Computed values

Calculations on Ba2SbNbO6 in Amm2 with HSE06@PBE yield a theoretical band-gap energy of 1.7 eV.

With GGA-PBEsol, we obtain for L12 Cu3Pd (-1% biaxial strain in the (111) plane) a theoretical band-gap energy of 0.0 eV. Experiment gives unstrained Cu3Pd (Fm-3m) a band gap of 0 eV (a metal, no gap).

Calculations on WMoSe4 in P-3m1, No. 164 with HSE06@PBE yield a theoretical band-gap energy of 1.2 eV. Measurements on Mo0.5W0.5Se2 (monolayer, P63/mmc) find an optical gap of 1.57 eV (monolayer, 300 K, photoluminescence).

With GGA-PBEsol, we obtain for Cd2TeSe in Cm, No. 8 (+3% uniaxial strain along [010]) a theoretical band-gap energy of 0.3 eV.

Calculations on InGaSbBi in R3m, No. 160 (+3% biaxial strain in the (10-10) plane) with PW91 yield a theoretical band-gap energy of 0.0 eV.

With DFT-LDA, we obtain for Sc3BSn in Pm-3m, No. 221 (on the lattice of Sc3BPb) a theoretical band-gap energy of 0.0 eV.

Calculations on pyrochlore Ta2Pb2O7 with PBE0@PBE yield a theoretical band-gap energy of 3.7 eV.

With GLLB-SC, we obtain for Si6Ge5Sn in Cm, No. 8 (+1.5% shear strain between [010] and [100]) a theoretical band-gap energy of 0.5 eV.

With GGA-PBE, we obtain for TiSi3O8 in Immm, No. 71 a theoretical band-gap energy of 1.7 eV.

With r2SCANh, we obtain for MnCaF4 in I4/mcm, No. 140 (+2.4% biaxial strain in the (001) plane) a theoretical band-gap energy of 4.3 eV.

Calculations on NbFeBa2O6 in P4/mmm, No. 123 (+3% biaxial strain in the (001) plane) with revPBE yield a theoretical band-gap energy of 0.0 eV.

Calculations on a two-dimensional crystal of MnBr2 (+0.5% biaxial strain in its plane) with r2SCAN0 yield a theoretical band-gap energy of 5.7 eV.

With HSE06@PBE, we obtain for Na3AsSe4 in P-42_1c, No. 114 a theoretical band-gap energy of 1.4 eV.

With r2SCAN+D3(BJ)-ATM, we obtain for B2 MgLa in Pm-3m (-2% biaxial strain in the (001) plane) a theoretical band-gap energy of 0.0 eV. Experimentally, unstrained MgLa (Pm-3m) has a band gap of 0 eV (a metal, no gap).

Calculations on Al4TeSeS2 in P3m1 (P3m1 order with 0% unlike pairs) with PBE+D3(BJ) yield a theoretical band-gap energy of 0.4 eV.

Calculations on Al2W in Fm-3m, No. 225 with WC yield a theoretical band-gap energy of 0.0 eV.

Calculations on a two-dimensional crystal of Sn2SSe3 with PBE+SOC yield a theoretical band-gap energy of 0.8 eV.

With HSE06@PBE, we obtain for Al3InSb4 in Pmm2, No. 25 a theoretical band-gap energy of 1.4 eV.

With revPBE, we obtain for MnCrO4 in Cmmm, No. 65 a theoretical band-gap energy of 0.0 eV.

Calculations on TiHfZr2O8 in P1, No. 1 with HSE yield a theoretical band-gap energy of 4.6 eV.

With r2SCAN+rVV10, we obtain for Pt6GeSi2 in P31m (+2.25% biaxial strain in the (0001) plane, other dimensions held) a theoretical band-gap energy of 0.0 eV.

With HSE06@PBE, we obtain for AlGa2PAs2 in I-4m2, No. 119 a theoretical band-gap energy of 2.1 eV.

With r2SCAN+SOC, we obtain for double perovskite CaBa2TeO6 a theoretical band-gap energy of 4.2 eV.

With SCAN, we obtain for Al2AsSb in R3m a theoretical band-gap energy of 0.7 eV.

Calculations on In2GeSiO7 in Cm (on the lattice of Sc2GeSiO7) with GGA-PBEsol yield a theoretical band-gap energy of 2.7 eV.

Calculations on a two-dimensional crystal of PbBr2 with HSE06@PBE yield a theoretical band-gap energy of 3.6 eV.

With PBE0@PBE, we obtain for K2O in Fm-3m, No. 225 a theoretical band-gap energy of 4.4 eV.

Calculations on SiC3 in R3m, No. 160 (+0.75% biaxial strain in the (0001) plane) with mBJ yield a theoretical band-gap energy of 2.4 eV.

Calculations on α-WO3 in P4/ncc, No. 130 with HSE06@PBE yield a theoretical band-gap energy of 2.4 eV. Experiment gives WO3 (P21/c) a band gap of 2.68 eV (bulk).

Calculations on In5BN6 in Cm, No. 8 with HSE yield a theoretical band-gap energy of 0.7 eV.

Calculations on Mn2ScLiO4 in Pmmm, No. 47 with HSE yield a theoretical band-gap energy of 0.0 eV.

Calculations on Mg3ZnSe4 in C2/m with PBE0@PBE yield a theoretical band-gap energy of 2.4 eV.